Calculated properties

When Sn5Se5S (C2/m) is calculated with DFT (r2SCAN), the V/N is 27 Å³/atom.
When TiAlMo12 (P2/m) is calculated with DFT (PBEsol), the density of states within about 0.4 eV of the Fermi energy is 0.618 states/eV per atom and the mixing enthalpy with respect to R-3m TiMo6 and R-3m AlMo6 is 0.958 meV atom⁻¹.
We ran r²SCAN+SOC on Na incorporated on the Ag sublattice in AgBa2O3 (Immm) (site fraction 1/5) (remark: doubtful: it includes the strain energy of another functional's geometry) and found that its energy of substitution is -1.4 eV.
When the (10-11) Ru5Cr8 surface (R-3m) (3.9 Å thick layer) is calculated with DFT (r2SCAN), the E_vac − E_F is 4.5 eV.
We ran vdW-DF3-opt1 on Sn incorporated on the Ge sublattice in Ti5Ge3 (P-31m) (site fraction 1/18) and found that its density of states within about 0.4 eV of the Fermi energy is 0.785 states/eV per atom.
We ran DFT (PBEsol) on Cr2TeO6 (P4_2/mnm) and found that its max. atomic spin moment m_s is 1.926 μB. Experiment gives it an ordered moment of 2.45 μB (powder, for Cr, 4.2 K, neutron diffraction).
We ran DFT-LDA on As substituting for N (site 2 of 3) in Hf4Zr2CN5 (C2/m) (1 in 15) (remark: doubtful: it includes the strain energy of another functional's geometry) and found that its energy of substitution is 6.0 eV.
We ran DFT (PBEsol) on neutral Sb on the In site (site 5 of 6) in In6P4AsSb (P3m1) (36-atom host supercell, chemical potentials taken from the elemental phases) and found that its E_form is 1.7 eV.
We ran hybrid DFT (HSE06) on the (100) AlAg2 surface (C2/c) (7.1 Å thick layer) and found that its calculated band gap is 0.0 eV.
We ran PBEsol+DMFT on Pd4Fe (I4/m) and found that its calculated band gap is 0.0 eV.
When the (001) AuCsTe surface (Pmma) (7.3 Å thick layer) is calculated with hybrid DFT (HSE06), the calculated band gap is 1.9 eV.
We ran DFT (r2SCAN) on BaH2TeO2F4 (Pmn2_1) and found that its enthalpy of formation is -2.3 eV atom⁻¹.